Simulation summary

According to DFT (PBE), Hf3W3Al2C4 (P-3m1) (remark: without LO-TO splitting) has a highest-frequency Γ mode without LO–TO splitting of 669 cm-1.

At the SevenNet-l3i5 (machine-learned potential) level, CaFeH3 (Pm-3m, no. 221) (remark: without LO-TO splitting) shows a highest-frequency Γ mode without LO–TO splitting of 953 cm-1.

As measured, unstrained KNbO3 (orthorhombic perovskite, Amm2) has a highest zone-centre phonon of 600 cm⁻¹ (ceramic, 300 K, Raman). According to DFT (LDA), tetragonal perovskite KNbO3 ((001) plane strained biaxially by +0.75%) (remark: without LO-TO splitting) has a highest-frequency Γ mode without LO–TO splitting of 552 cm-1.

According to AM05, Cs2N2TeZn3 (P6/mmm, no. 191) (remark: without LO-TO splitting) has a highest-frequency Γ mode without LO–TO splitting of 797 cm-1.

According to PET-MAD-S 1.6 (machine-learned potential), Cd2MgO6W (I4/m, no. 87) (remark: without LO-TO splitting) has a highest-frequency Γ mode without LO–TO splitting of 878 cm-1.

At the PET-OMat-S (machine-learned potential) level, Mg3Pd (Pm-3m, no. 221) (remark: without LO-TO splitting) shows a highest-frequency Γ mode without LO–TO splitting of 305 cm-1.

According to DFT (PBE), CdSiN2 (R3m) (at 8 GPa) (remark: without LO-TO splitting) has a highest-frequency Γ mode without LO–TO splitting of 1091 cm-1.

According to PET-OMat-S (machine-learned potential), B2CoFe (I-4m2, no. 119) (remark: without LO-TO splitting) has a highest-frequency Γ mode without LO–TO splitting of 732 cm-1.

According to DFT (PBEsol), AlGa2In3P6 (P31m, no. 157) (remark: without LO-TO splitting) has a highest-frequency Γ mode without LO–TO splitting of 409 cm-1.

At the r2SCAN+SOC level, B1 HfN (remark: without LO-TO splitting) shows a highest-frequency Γ mode without LO–TO splitting of 492 cm-1.

As measured, F3KZn (Pm-3m) has a highest zone-centre phonon of 408.1 cm⁻¹ (single crystal, infrared reflectivity at room temperature). At the DFT (PBE) level, F3KZn fluoroperovskite (remark: without LO-TO splitting) shows a highest-frequency Γ mode without LO–TO splitting of 387 cm-1.

According to GFN1-xTB (tight binding), CoNiSi2 (P4/mmm) (-3.6% biaxial strain in the (100) plane) (remark: without LO-TO splitting) has a highest-frequency Γ mode without LO–TO splitting of 352 cm-1.